## AgCuPdAl (space group F-43m)
DFT (PBEsol) results
density of states within about 0.2 eV of the Fermi level: 0.323 states/eV per atom
mean Fermi velocity: 10.80 10⁵ m/s
shear modulus (Hill average): 31.91 GPa
Young's modulus (Hill average): 89.56 GPa
elastic constant C11: 160.1 GPa
elastic constant C12: 151.7 GPa

## SnCdTe<sub>2</sub> (space group P-6m2)
DFT (r2SCAN) results
density of states within about 0.2 eV of the Fermi level: 0.146 states/eV per atom

## Ta3Te2Se (space group P-6m2)
DFT (PBEsol) results
density of states within about 0.2 eV of the Fermi level: 0.794 states/eV per atom

## LiZr<sub>2</sub>NiIn (space group Cmmm), -0.5% (001) biaxial strain
DFT-LDA results
density of states within about 0.2 eV of the Fermi level: 0.807 states/eV per atom
energy relative to the unstrained cell: 0.271 meV/atom
mean in-plane stress, positive in tension: -0.442 GPa

## NbMo<sub>3</sub> (space group Pm-3n)
AM05 results
density of states within about 0.2 eV of the Fermi level: 0.757 states/eV per atom

## LuHf2Zr (space group Pmm2)
DFT (r2SCAN) results
density of states within about 0.2 eV of the Fermi level: 0.721 states/eV per atom
mean Fermi velocity: 3.089 10⁵ m/s
shear modulus (Hill average): 56.82 GPa
Young's modulus (Hill average): 140.5 GPa
Poisson's ratio (Hill average): 0.236
longitudinal speed of sound in a polycrystal: 3.891 km/s

## CdZn2Sb2 (space group P-42m)
DFT (PBEsol) results
remark: doubtful
density of states within about 0.2 eV of the Fermi level: 0.223 states/eV per atom

## TaCrP8 (space group C2), -1% biaxial strain in the (001) plane
RPBE results
density of states within about 0.2 eV of the Fermi level: 0.251 states/eV per atom

## SbB<sub>3</sub>N<sub>4</sub> (space group Imm2), fixed AlB<sub>3</sub>N<sub>4</sub> cell
r2SCAN+D3(BJ) results
density of states within about 0.2 eV of the Fermi level: 0.327 states/eV per atom

## ordered PtS<sub>0.5</sub>Se<sub>0.5</sub>Te (space group Pm), -1% (001) biaxial strain
DFT-LDA results
density of states within about 0.2 eV of the Fermi level: 0.332 states/eV per atom

## FeAg<sub>3</sub> (space group Pmm2)
DFT (PBE) results
density of states within about 0.2 eV of the Fermi level: 0.812 states/eV per atom
spin polarisation near the Fermi level: -67.62 %
largest spin moment on one atom: 2.978 μB

## RhRu<sub>2</sub>Al<sub>3</sub> (space group P-3m1)
LAK results
density of states within about 0.2 eV of the Fermi level: 0.447 states/eV per atom

## cubic LuH<sub>2</sub>, +1% (111) biaxial strain
DFT (r2SCAN) results
density of states within about 0.2 eV of the Fermi level: 0.184 states/eV per atom
mean Fermi velocity: 7.616 10⁵ m/s
energy relative to the unstrained cell: 1.066 meV/atom
mean in-plane stress, positive in tension: 2.308 GPa

## RuCoNiSi<sub>6</sub> (space group I4mm)
DFT (PBEsol) results
density of states within about 0.2 eV of the Fermi level: 0.372 states/eV per atom

## CoRhAl<sub>6</sub> (space group P-6m2)
DFT (PBEsol) results
density of states within about 0.2 eV of the Fermi level: 0.200 states/eV per atom

## Nd<sub>2</sub>PdO<sub>4</sub> (space group I4/mmm), fixed Nd<sub>2</sub>CuO<sub>4</sub> cell
DFT (PBEsol) results
remark: doubtful: the run may have ended in a false, metastable or unconverged electronic or spin state
density of states within about 0.2 eV of the Fermi level: 2.360 states/eV per atom
spin polarisation near the Fermi level: 97.54 %

## LaTiO3 (space group P3m1)
LAK results
density of states within about 0.2 eV of the Fermi level: 0.391 states/eV per atom
spin polarisation near the Fermi level: 100 %
largest spin moment on one atom: 0.895 μB
experiment: LaTiO3 (orthorhombically distorted perovskite, Pnma): ordered moment 0.46 μB (for Ti, neutron scattering)

## In<sub>2</sub>CoNiBi<sub>2</sub> (space group R3m)
DFT (PBEsol) results
density of states within about 0.2 eV of the Fermi level: 0.703 states/eV per atom

## MgZrBi<sub>2</sub> (space group R-3m), +0.5% [0001] uniaxial strain
DFT-LDA results
density of states within about 0.2 eV of the Fermi level: 0.454 states/eV per atom
mean Fermi velocity: 4.765 10⁵ m/s

## AgCd (space group Fd-3m)
PBE+SOC results
density of states within about 0.2 eV of the Fermi level: 0.250 states/eV per atom
mean Fermi velocity: 14.78 10⁵ m/s

## AuGa3 (space group Fm-3m)
DFT (PBEsol) results
density of states within about 0.2 eV of the Fermi level: 0.344 states/eV per atom
mean Fermi velocity: 11.10 10⁵ m/s

## GaAlB2N4 (space group P3m1)
revPBE+D3(BJ) results
density of states within about 0.2 eV of the Fermi level: 0.357 states/eV per atom

## TaN (space group P6<sub>3</sub>mc)
DFT-LDA results
density of states within about 0.2 eV of the Fermi level: 0.230 states/eV per atom
mean Fermi velocity: 3.296 10⁵ m/s

## NbWO5 (space group I4mm)
DFT (r2SCAN) results
density of states within about 0.2 eV of the Fermi level: 0.269 states/eV per atom